First-principles data

DFT (LDA) gives PuNi5 in P6/mmm a total magnetic moment per atom of 0.52 Bohr magnetons per atom. rev-vdW-DF2 gives Zr3CrSe8 in P-3m1 a total magnetic moment per atom of 0.20 Bohr magnetons per atom. rVV10 gives W2Re2S3Te5 in P3m1 a total magnetic moment per atom of 0.03 Bohr magnetons per atom. DFT (PBEsol) predicts that Mn2Co3Ge in P-3m1 has a total magnetic moment per atom of 1.50 Bohr magnetons per atom. DFT (r2SCAN) predicts that the Pd-Pt-Ni compound Pd4PtNi5 in C2/m, #12 has a total magnetic moment per atom of 0.58 Bohr magnetons per atom. rev-vdW-DF2 gives manganese platinum oxide (MnPtO4) in C2/m, #12 a total magnetic moment per atom of 0.50 Bohr magnetons per atom. When VMnFeGa (alloy, disordered L2_1-type Heusler, Fe/Mn mixed 50:50, Fm-3m) is measured, the saturation moment per atom is 0.23 μB (5 K, isothermal magnetization). TPSS gives the V-Mn-Fe-Ga compound VMnFeGa in P-43m, #215 (remark: doubtful: the result may owe much to the strain of another method's geometry) a total magnetic moment per atom of 0.28 Bohr magnetons per atom. RS-DDH gives TlNiAlF6 in P312 (+1.2% biaxial strain in the (0001) plane) a total magnetic moment per atom of 0.22 Bohr magnetons per atom. DFT (PBEsol) gives calcium vanadium oxide (Ca4V3O10) in I4/mmm, #139 (at the lattice parameters of Sr4V3O10) a total magnetic moment per atom of 0.04 Bohr magnetons per atom. N12 predicts that the V-Mn-Ir-Ni compound VMnIrNi in Pmmm, #47 (at the lattice parameters of VMnIrRh) (remark: doubtful) has a total magnetic moment per atom of 0.47 Bohr magnetons per atom. PBEsol+SOC gives uranium iron germanide (UFe2Ge2) in I4/mmm, #139 a total magnetic moment per atom of 0.15 Bohr magnetons per atom. optB88-vdW+U+SOC gives PbMn2F6 in P-31m (spins ferromagnetic) a total magnetic moment per atom of 1.11 Bohr magnetons per atom. OFR2 gives SrCuO2 in Cmcm a total magnetic moment per atom of 0.17 Bohr magnetons per atom. DFT (PBEsol) predicts that the Pt-Ni-Cu compound Pt4NiCu3 in P4/mmm, #123 (+3% axial strain in the [100] direction) has a total magnetic moment per atom of 0.19 Bohr magnetons per atom. DFT (PBEsol) predicts that barium praseodymium ruthenium oxide (Ba2PrRuO6) in I4/mmm, #139 has a total magnetic moment per atom of 0.28 Bohr magnetons per atom. DFT (r2SCAN) gives the Au-Co-Sn compound AuCo2Sn2 in Pmma, #51 (at the lattice parameters of CuCo2Sn2) a total magnetic moment per atom of 0.16 Bohr magnetons per atom. v2-sregTM gives barium titanium ruthenium oxide (Ba4TiRuO8) in Cmmm, #65 (-0.5% axial strain in the [010] direction) a total magnetic moment per atom of 0.14 Bohr magnetons per atom. hybrid DFT (HSE06) gives uranium thallium selenide (U2TlSe6) in Immm, #71 (+3.6% equibiaxial strain in (001), other strain components zero) (remark: doubtful: the cells may be in different spin or electronic states, so their differences needn't come from the stated change) a total magnetic moment per atom of 0.40 Bohr magnetons per atom. DD-RSH-CAM predicts that C12H12Cl4CuN2 in P-1, #2 has a total magnetic moment per atom of 0.03 Bohr magnetons per atom. AM05 predicts that the Ta-Ru-Co-Al compound TaRuCoAl in Pmmm, #47 (at the lattice parameters of TaRuCoCu) has a total magnetic moment per atom of 0.00 Bohr magnetons per atom. rSCAN predicts that the Ta-Cr-Al compound TaCr4Al3 in P4/mmm, #123 has a total magnetic moment per atom of 1.19 Bohr magnetons per atom. PBEsol0 predicts that InMgTiCl6 in P312 (on the lattice of InCdTiCl6) has a total magnetic moment per atom of 0.11 Bohr magnetons per atom. DFT (r2SCAN) gives potassium uranium copper sulfide (KUCuS3) in Cmcm, #63 (+0.5% axial strain in the [001] direction) a total magnetic moment per atom of 0.33 Bohr magnetons per atom. DFT (r2SCAN) predicts that indium vanadium fluoride (In2VF6) in C2/m, #12 (antiferromagnetic order between adjacent (001) planes) has a total magnetic moment per atom of 0.00 Bohr magnetons per atom. DFT (PBEsol) predicts that the V-Cu compound VCu5 in Cmmm, #65 (at the lattice parameters of VNi5) has a total magnetic moment per atom of 0.30 Bohr magnetons per atom. hybrid DFT (HSE06) gives tantalum vanadium oxide (Ta2VO6) in P42/mnm, #136 (+3% equibiaxial strain in (001), other strain components zero) (remark: not the ground state) a total magnetic moment per atom of 0.33 Bohr magnetons per atom. DFT (PBEsol) predicts that C4NiS8Ta8 in R-3m, #166 (+0.5% (0001) biaxial strain) has a total magnetic moment per atom of 0.04 Bohr magnetons per atom. DFT (LDA) gives the Mg-Fe-Rh-Al compound MgFeRh4Al2 in P4/mmm, #123 a total magnetic moment per atom of 0.54 Bohr magnetons per atom. DFT (PBEsol) gives the Ni-In compound Ni3In2 in P-3m1, #164 (at the lattice parameters of Ag3In2) a total magnetic moment per atom of 0.06 Bohr magnetons per atom. DFT (PBEsol) predicts that the Fe-Co-Pt compound Fe3Co2Pt in P-3m1, #164 has a total magnetic moment per atom of 2.02 Bohr magnetons per atom. hybrid DFT (HSE06) gives MgBeMn2Te4 in Cm (+4.5% uniaxial strain along [010], other dimensions held) a total magnetic moment per atom of 0.00 Bohr magnetons per atom. DFT (r2SCAN) gives the Mn-Pt compound Mn3Pt in Pm-3m, #221 (remark: not the ground state) a total magnetic moment per atom of 3.06 Bohr magnetons per atom.